| Formula | Symmetry | System | Theory | Volume per atom [Å3/atom] | expt. |
|---|---|---|---|---|---|
| spinel trihafnium tetranitride | - | - | SevenNet-l3i5+D3(BJ) (machine-learned potential) | 13.1 | Hf3N4 (I-43d): volume = 10.75 Å³/atom (diffraction) |
| CaVS3 | P4mm | spins alternating (100) planes | DFT-PBE | 21.5 | - |
| InGaTe2 | I222 | +2% biaxial strain in the (010) plane | DFT-PBE | 31.7 | - |
| spinel cadmium thioindate | - | - | PET-OMat-S (machine-learned potential) | 23.9 | volume = 22.48 Å³/atom (diffraction) |